Simulation summary

formula, symmetry, system, method, remark, E_vac − E_VBM [eV], experiment
ThSiO4, -, "(110) film, about 13 Å thick", HSE, -, 8.14, -
InSb, -, "(110) face, thickness t = 13.8 Å", r²SCAN, -, 4.74, "ionisation energy = 4.77 eV (single crystal, (110) face, photoelectric threshold)"
RbF, Fm-3m, "(001) surface, 13.7 Å film", PBE+D3(BJ), -, 5.69, -
Al2Sc3N5, "Immm, no. 71", "(001) face, thickness t = 22.8 Å", SCAN, -, 3.18, -
SnSiO4, "Pmn21, no. 31", "(100) face, thickness t = 8.9 Å", HSE06@PBE, -, 7.77, -
In2TeSe, "R3m, no. 160", "two-dimensional crystal, 1-layer", r2SCAN+D3(BJ), doubtful, 5.58, -
tetragonal LaVO4, I41/amd, "(110) surface, 10.5 Å film", GGA-PBEsol, -, 7.20, -
LiNaSiH6, "F-43m, no. 216", "(110) face, thickness t = 5.0 Å", LDA, -, 4.91, -
rutile TiO2, -, "(100) face, thickness t = 11.5 Å", GGA-PBEsol, -, 7.64, TiO2 (P42/mnm): ionisation energy = 8.2 eV ((110) face)
Ca2Sr2SiGe, "Pmn21, no. 31", "(100) face, thickness t = 9.8 Å", HSE06@PBE, -, 3.06, -
Sn3TiS7Se, "Cm, no. 8", "two-dimensional crystal, 1-layer", HSE, -, 7.04, -
CdHgS2, R3m, "(11-20) surface, 6.2 Å film", HSE06@PBE, -, 6.30, -
AlLiBr4, "Cmmm, no. 65", "(100) face, thickness t = 8.4 Å", GGA-PBEsol, -, 6.18, -
Ti2SeS, Imm2, "(100) surface, 6.6 Å film", rVV10, -, 4.06, -
ZrTiO4, Pmc21, "(110) surface, 7.2 Å film", GGA-PBE, -, 7.45, -
Cd2SSe, P3m1, "(11-20) surface, 6.3 Å film", HSE, -, 6.53, -
SnGeSe4, -, two-dimensional crystal, MS2, -, 5.91, -
rock-salt MgSe, Fm-3m, "(001) surface, 16.3 Å film", revPBE, -, 5.24, -
AlGaNP, "P3m1, no. 156", "(11-20) face, thickness t = 7.0 Å", GGA-PBE, -, 5.41, -
Ga4PAs2Sb, "Cm, no. 8", "(010) face, thickness t = 4.1 Å", r²SCAN, -, 5.46, -
Bi3SbSeSTe4, -, sheet, GGA-PBE, doubtful, 5.31, -
NaNO2, "Imm2, no. 44", "(010) face, thickness t = 10.8 Å", GGA-PBE, -, 6.29, -
trigonal Te, "P3121, no. 152", "(0001) face, thickness t = 18.0 Å", BLYP, -, 4.83, Te (P3121): ionisation energy = 4.9 eV (photoemission threshold)
Hg2CdTe3, -, "(010) slab, approximately 14 Å thick, {110} in cubic notation", GGA-PBE, -, 4.98, -
orthorhombic CaCl2, "Pnnm, no. 58", "(010) face, thickness t = 6.5 Å", GGA-PBEsol, -, 7.73, -
W2MoS3Se3, Cm, "sheet, 2 layers", GGA-PBE, doubtful, 4.89, -
SnSi3CGe3, "Cm, no. 8", "(010) face, thickness t = 3.8 Å", GGA-PBEsol, -, 4.95, -
rutile-type SiO2, -, "(100) face, thickness t = 10.5 Å", RPBE, -, 8.48, SiO2 (amorphous): ionisation energy = 9.4 eV
Ga2ZnS4, "I-42m, no. 121", "(101) face, thickness t = 4.7 Å", GGA-PBEsol, -, 6.32, -
Co2AsI, "P-6m2, no. 187", "(11-20) face, thickness t = 5.4 Å", r²SCAN, -, 4.95, -
w-BN, P63mc, "(11-20) surface, 7.7 Å film", HSEsol, -, 7.57, -
AlInSbAs, "P3m1, no. 156", "(11-20) face, thickness t = 15.3 Å", GGA-PBE, -, 4.84, -